Simulation summary

Within DFT (PBEsol), trigonal CaAs₂O₆ (P3̄1m) is found to have a V/N of 11.7 A^3/atom.

Within DFT-LDA, Y3ZrO (Pm-3m) is found to have a V/N of 21.0 A^3/atom.

Within DFT-LDA, tetragonal BaScO₂F (P4/mmm) is found to have a calculated band-gap energy of 2.96 eV.

Within PET-OMat-S (machine-learned potential), rhombohedral NaScS₂ (R3m) (remark: without LO-TO splitting) is found to have a maximum zone-center phonon frequency (no LO-TO splitting) of 343 cm^-1.

Within GFN1-xTB (tight binding), trigonal GeSi₆C (P3m1) (+0.5% (0001) biaxial strain) is found to have a strain-induced change in total energy of 0.577 meV/atom and an average in-plane stress (tensile positive) of 0.957 GPa.

Within r2SCAN meta-GGA, tetragonal ZnPb₄Se₂Te₃ (I4̄m2) is found to have a ΔH_f of -0.36 eV/atom.

Within PET-OMat-S+D3(BJ) (machine-learned potential), trigonal ZrSn₂S₄Se₂ (P3m1) is found to have a V/N of 23.2 A^3/atom.

Within DFT (PBEsol), cubic IrSn₂ (Fm3̄m) is found to have a V/N of 21.2 A^3/atom. Experimentally, it has a volume of 21.22 Å³/atom (diffraction).

tetragonal Sr₃Ga₂O₆ (I4/mmm) was studied in r2SCAN meta-GGA, where its V/N equals 13.6 A^3/atom.

orthorhombic Hf₂SnNbO₈ (Cmm2) was studied in PET-OMat-S (machine-learned potential), where its B_0 equals 185 GPa.

trigonal Ga₄Al₂N₃P₃ (P3m1) was studied in PET-OMAD-S (machine-learned potential), where its B_0 equals 113 GPa.

rhombohedral HgGa₄As₄Se (R3m) was studied in HSE06 hybrid DFT, where its calculated smallest direct gap equals 0.937 eV.

Within DFT (PBEsol), AuCu3Hg4 (P4/mmm) is found to have a ΔH_f of 0.12 eV/atom.

Within DFT (PBEsol), monoclinic CsKAuP (P2₁/m) (pressurized to 2 GPa) is found to have a V/N of 28.2 A^3/atom.

Within DFT-LDA, orthorhombic In₃AlAs₂Bi₂ (Fmm2) is found to have a ΔH_f of -0.08 eV/atom.

Within HSE06 hybrid DFT, monoclinic ordered Ba₀.₁₂₅Sr₀.₈₇₅Si₂ (Pm) is found to have a calculated band-gap energy of 1.20 eV.

rhombohedral BeZn₄S₄Te (R3m) (ε_[112̄0] = -1.2%, uniaxial) was studied in DFT (PBEsol), where its V/N equals 19.7 A^3/atom.

Within HSE06 hybrid DFT, trigonal InGa₃P₃Sb (P3m1) (pressurized to 2 GPa) is found to have a calculated band-gap energy of 0.38 eV.

trigonal ordered Ga₀.₆₂₅Al₀.₃₇₅Sb (P3m1) was studied in DFT (PBEsol), where its B_0 equals 53 GPa.

Within HSE06 hybrid DFT, In3AlSb4 (R3m) is found to have a calculated smallest direct gap of 0.649 eV.

trigonal InSiO₃ (P3̄1m) was studied in SevenNet-0 (machine-learned potential), where its V/N equals 14.0 A^3/atom.

tetragonal Sc₂PS (P4/mmm) was studied in DFT (PBEsol), where its near-Fermi-level density of states (DOS, window half-width ≈ 0.4 eV) equals 0.355 states/eV per atom, its G_VRH equals 73.83 GPa, its modulus of elasticity (Hill average) equals 180.5 GPa, its highest phonon frequency at q = 0 for the cell used in the calculation equals 351.7 cm^-1, its ν_H equals 0.222 and its isotropic aggregate V_P equals 7.556 km/s.

Within SevenNet-l3i5 (machine-learned potential), monoclinic In₂GaAlSb₂AsP (Cm) is found to have a V/N of 29.0 A^3/atom.

monoclinic Fr₂PI₃Br₂ (Cm) was studied in DFT (PBEsol), where its V/N equals 44.2 A^3/atom.